Simulation summary

Task: estimate the PBE0@PBE result for monoclinic BaSeS3 (P2_1/m, No. 11).
Answer: calculated energy gap 2.5 eV

Q: What does PBE+D3(BJ) give for a 2D form of monoclinic pentascandium octachloride (Sc5Cl8) (C2/m, No. 12) (2-layer-thick film)?
A: The mean nearest-neighbour distance is 2.530 Å, the vertical distance between the top and bottom atoms is 12.01 Å and the mean interlayer d-spacing is 6.664 Å.

Task: estimate the PBE+D3(BJ) result for a Zn atom occupying a Ga lattice site (next to 1 Ga and 3 Te) in hexagonal Ga2TeS (P-6m2, No. 187) (6.25% Zn-doped, at a (0001) biaxial strain of +1.5% (ordered structure's axes)).
Answer: length of lattice vector a 3.907 Å, average distance from the dopant site to its 4 nearest neighbors 2.559 Å and per-atom volume change ΔV/V_0 -0.453 %

Task: estimate the GGA-PBEsol result for cubic CsKAgInBr6 (F-43m, No. 216) (remark: doubtful: the cell and its end members may not have kept one structure).
Answer: mixing energy relative to Cs2AgInBr6 and K2AgInBr6 in the Fm-3m structure 0.430 meV per atom

Q: What does PBE+D3(BJ) give for a 2D form of CdI2-type tin(IV) selenide (4-layer-thick film)?
A: The E_vac − E_CBM is 5.3 eV.
In the lab, SnSe2 (P-3m1) shows an electron affinity of 5.18 eV (n-type).

Task: estimate the PBE0@PBE result for a 2D form of CdI2-type hafnium disulphide (3-layer-thick film).
Answer: calculated energy gap 2.8 eV
In the lab, bulk HfS2 (P-3m1) shows a band gap of 1.96 eV (indirect).

Q: What does DFT-LDA give for ε-molybdic oxide (remark: doubtful: it includes the strain energy of another functional's geometry)?
A: The ΔE_f is -2.2 eV/atom.
As measured, MoO3 (orthorhombic MoO3 type, Pnma) has a formation enthalpy of -180.3 kcal/mol (298 K).

Q: What does r²SCAN give for orthorhombic TiIrSi2(100) surface (Pmn2_1, No. 31) (7.8 Å slab) (remark: doubtful: it includes the strain energy of another functional's geometry)?
A: The surface energy γ is 1.4 J m-2.

Q: What does GGA-PBEsol give for trigonal RuCoCu2 (P3m1, No. 156)?
A: The N(E) within ~0.2 eV of E_F is 0.953 states/eV per atom, the mean Fermi speed is 3.172 10⁵ m/s, the near-E_F spin polarization is -18.74 % and the maximum spin magnetic moment on a single atom is 1.177 μB.

Task: estimate the GFN1-xTB (tight binding) result for trigonal InGa2P2As (P3m1, No. 156).
Answer: K_0 69 GPa

Q: What does GGA-PBEsol give for tetragonal SrMgSe2(110) surface (P4/mmm, No. 123) (8.9 Å slab)?
A: The E_vac − E_CBM is 3.6 eV.

Q: What does GGA-PBEsol give for monoclinic TaNb3P4 (Cm, No. 8)?
A: The V/N is 16 Å^3/atom.

Q: What does GGA-PBE give for a neutral Ti vacancy (5-fold site) in titania(B) (36 atoms per supercell)?
A: The average outward movement of the atoms coordinating the defect site is 0.256 Å and the greatest distance moved by any host atom is 1.229 Å.

Q: What does PBE0@PBE give for a (11-20) film of CsKBr2 (about 7 Å thick, with Rb for the outermost Cs)?
A: The ionization energy is 6.9 eV.

Q: What does GGA-PBE give for a (110) film of Ni2HgSi (about 8 Å thick (on the ordered crystal's own axes), with Zn for the outermost Hg) (remark: doubtful)?
A: The N(E) within ~0.2 eV of E_F is 0.424 states/eV per atom.

Task: estimate the GGA-PBEsol result for Se substituting for B in CrB-type NbB (Cmcm) (1 in 14).
Answer: ΔE_sub 3.4 eV

Task: estimate the GGA-PBEsol result for face-centered cubic titanium(001) surface (12.2 Å slab).
Answer: N(E) within ~0.2 eV of E_F 2.047 states/eV per atom

Q: What does GGA-PBEsol give for monoclinic ScAlN2 (Cm, No. 8) (remark: doubtful: the cell and its end members may not have kept one structure)?
A: The mixing energy relative to AlN and ScN in the P63mc structure is 114.9 meV per atom.

Task: estimate the WC result for monoclinic TiW4 (C2/m, No. 12).
Answer: N(E) within ~0.2 eV of E_F 0.628 states/eV per atom

Q: What does PBE+D3 give for a neutral Zn vacancy (site 2 of 4) in trigonal MgCdZn4O6 (P3m1, No. 156) (36 atoms per supercell) (remark: doubtful: the moment doesn't fit the electron count, so bands are partly filled on this k-mesh)?
A: The M_tot per cell is 1.724 μB and the maximum spin magnetic moment on a single atom is 0.380 μB.

Task: estimate the GGA-PBE result for a C atom occupying a B lattice site (site 2 of 3) in omega-tungsten diboride (1 in every 32 substituted).
Answer: length of lattice vector a 3.008 Å, length of lattice vector c 14.13 Å, average distance from the dopant site to its 3 nearest neighbors 1.689 Å and per-atom volume change ΔV/V_0 -0.256 %

Q: What does LAK give for a Zr atom occupying a Ti lattice site in cubic Hf3TiN4 (Pm-3m, No. 221) (1 in every 4 substituted)?
A: The N(E) within ~0.4 eV of E_F is 0.328 states/eV per atom.

Task: estimate the rev-vdW-DF2 result for a 2D form of Td-tungsten telluride (3-layer-thick film).
Answer: calculated energy gap 0.0 eV
Experiment gives WTe2 (1T' monolayer, Pmn21) a band gap of 0.06 eV (monolayer, film, doped, ARPES).

Q: What does DFT-LDA give for a neutral Ge vacancy in monoclinic Mg2GeSiN4 (P2_1, No. 4) (32 atoms per supercell) (remark: doubtful)?
A: The maximum spin magnetic moment on a single atom is 0.459 μB.